DFT results

Q: What does r²SCAN give for YCu2Lu in Fm-3m?
A: The average volume per atom is 19.9 Å³ per atom.

Task: estimate the r²SCAN result for PtAu in P-6m2, no. 187 (+0.75% biaxial strain parallel to (0001)).
Answer: average volume per atom 16.5 Å³ per atom

Task: estimate the EAM (force field) result for Co5Ag2Cu in P3m1, no. 156 (-0.75% biaxial strain parallel to (0001)).
Answer: average volume per atom 12.8 Å³ per atom

Q: What does PBE give for K2ReF4Cl2 in P4/mmm, no. 123 (at p = 3 GPa)?
A: The average volume per atom is 19.1 Å³ per atom.

Task: estimate the PBE result for rocksalt tantalum monocarbide in Fm-3m, no. 225 (uniaxially strained by +1.5% along [111]).
Answer: average volume per atom 11.2 Å³ per atom
Experimentally, unstrained TaC (Fm-3m) has a volume of 11.04 Å³/atom (diffraction).

Q: What does PET-MAD-S 1.6 (machine-learned potential) give for TaVN2 in P3m1, no. 156?
A: The average volume per atom is 11.6 Å³ per atom.

Task: estimate the r²SCAN result for Rb5CuSe3 in P-62m, no. 189 (+2% biaxial strain parallel to (11-20)).
Answer: average volume per atom 40.9 Å³ per atom

Q: What does optB88-vdW give for Mn2FePd in P4/mmm?
A: The average volume per atom is 13.1 Å³ per atom.

Q: What does PBE give for TiTaMo4 in Amm2, no. 38?
A: The average volume per atom is 16.2 Å³ per atom.

Q: What does PET-OMat-S+D3(BJ) (machine-learned potential) give for MoSeTe in R3m, no. 160 (+1.2% biaxial strain parallel to (0001))?
A: The average volume per atom is 22.0 Å³ per atom.

Q: What does MACE-MPA-0+D3(BJ) (machine-learned potential) give for Rb2Pd3Se4 in Fddd, no. 70 (-0.75% biaxial strain parallel to (001))?
A: The average volume per atom is 25.8 Å³ per atom.

Q: What does PBE+U give for YVF7 in P21/m?
A: The average volume per atom is 14.9 Å³ per atom.

Q: What does PBEsol give for thallium gallium telluride in R-3m, no. 166?
A: The average volume per atom is 28.0 Å³ per atom.
In the lab, TlGaTe2 (I4/mcm) shows a volume of 30.48 Å³/atom (diffraction).

Task: estimate the Stillinger-Weber (force field) result for Cd4Hg2SeTe5 in P3m1, no. 156 (+2.4% biaxial strain parallel to (0001)).
Answer: average volume per atom 33.8 Å³ per atom

Q: What does SevenNet-0 (machine-learned potential) give for Li3LaPAs in P3m1, no. 156?
A: The average volume per atom is 18.8 Å³ per atom.

Q: What does r²SCAN give for TiNbGe2 in Cmmm (at 7.5 GPa)?
A: The average volume per atom is 15.6 Å³ per atom.

Task: estimate the PET-OMat-S (machine-learned potential) result for Fe9Pt2Co in P4/mmm, no. 123.
Answer: average volume per atom 12.6 Å³ per atom

Q: What does MACE-MPA-0 (machine-learned potential) give for VAl in P4/mmm, no. 123?
A: The average volume per atom is 14.3 Å³ per atom.

Q: What does PBE+D3 give for LiAsO3 in R3m?
A: The average volume per atom is 13.7 Å³ per atom.
In the lab, LiAsO3 (R-3) shows a volume of 9.48 Å³/atom (diffraction).

Q: What does PBEsol give for TiTaW2Mo4 in P4/mmm, no. 123 (+1.5% biaxial strain parallel to (001))?
A: The average volume per atom is 15.9 Å³ per atom.

Task: estimate the PBE+D3(BJ) result for cadmium(II) chloride in R-3m, no. 166.
Answer: average volume per atom 25.0 Å³ per atom
In the lab, it shows a volume of 24.94 Å³/atom (diffraction).

Q: What does GFN1-xTB (tight binding) give for ordered Si0.5Ge0.5 in P6_3/mmc, no. 194?
A: The average volume per atom is 18.6 Å³ per atom.

Task: estimate the r²SCAN result for TaVNbCN2 in Amm2 (-1.5% biaxial strain in the (010) plane).
Answer: average volume per atom 10.7 Å³ per atom

Task: estimate the PBE+D3(BJ) result for ordered In0.5Al0.5As in F-43m, no. 216.
Answer: average volume per atom 25.9 Å³ per atom

Task: estimate the PBEsol result for In2GaAlSb4 in Pm, no. 6 (-1.6% biaxial strain parallel to (100)).
Answer: average volume per atom 31.1 Å³ per atom

Task: estimate the PBE+D3(BJ) result for ordered AlSe0.5S0.5 in P-6m2, no. 187 (+0.75% biaxial strain parallel to (0001)).
Answer: average volume per atom 23.1 Å³ per atom

Task: estimate the MACE-MPA-0 (machine-learned potential) result for Al2PAs in P3m1.
Answer: average volume per atom 22.1 Å³ per atom

Task: estimate the PBEsol result for Cu2GaAlO4 in P-3m1 (-1% biaxial strain in the (0001) plane).
Answer: average volume per atom 10.3 Å³ per atom

Q: What does PBEsol give for wurtzite beryllium telluride?
A: The average volume per atom is 22.1 Å³ per atom.

Q: What does PBEsol give for ZrCuSiAs in P4/nmm, no. 129?
A: The average volume per atom is 15.8 Å³ per atom.

Task: estimate the r²SCAN+rVV10 result for tin(IV) sulfide in Fd-3m, no. 227.
Answer: average volume per atom 23.1 Å³ per atom

Q: What does PBE give for ordered Zn0.25Cd0.75Te in P-43m, no. 215 (uniaxially strained by -2.4% along [110])?
A: The average volume per atom is 34.6 Å³ per atom.